cadmium tin oxide (CdSnO3) (R32) ((0001) in-plane biaxial strain of +3%, no out-of-plane cell relaxation) was studied in r2SCAN, where its lowest optical phonon frequency at Γ (imaginary shown as negative) equals 64.85 cm-1.
Within r2SCAN+SOC, rock-salt PbS ([001]–[110] shear strain: +3.6%) (remark: without LO-TO splitting) is found to have a highest-frequency Γ mode without LO–TO splitting of 28 cm-1. When unstrained PbS (Fm-3m) is measured, the highest zone-centre phonon is 65.04 cm⁻¹ (300 K, zone-centre TO phonon).
Within PBEsol, hafnium vanadium selenide (HfVSe4) (Pc) (-0.75% (001) biaxial strain) is found to have a unit-cell edge length a of 6.216 Å, a unit-cell parameter b of 6.205 Å, a c of 6.655 Å, a ρ_calc of 7.085 g/cm3, an average nearest-neighbor distance of 2.440 Å and a d_min(Se–first shell) of 2.364 Å.
Cs2PdCl4 (P4/mmm) (on the lattice of Tl2PdCl4) was studied in r2SCAN, where its calculated energy gap equals 1.85 eV.
Within HSE06@PBE, ordered MgSe0.25Te0.75 (P3m1) (-1% (0001) biaxial strain) is found to have a calculated energy gap of 2.68 eV.
Within PET-OMAD-S (machine-learned potential), zirconium titanium vanadium nitride (ZrTiVN3) (P-3m1) (P-3m1 configuration, 33% heteroatomic pairs) is found to have a V/N of 9.8 Å3/atom.
calcium cadmium fluoride (CaCdF4) (Cmmm) was studied in PBEsol, where its V/N equals 15.4 Å3/atom.
ordered Cd0.25Mg0.25Zn0.5Te (Pmm2) (+1.5% [010] uniaxial strain) was studied in PBE, where its calculated energy gap equals 1.04 eV.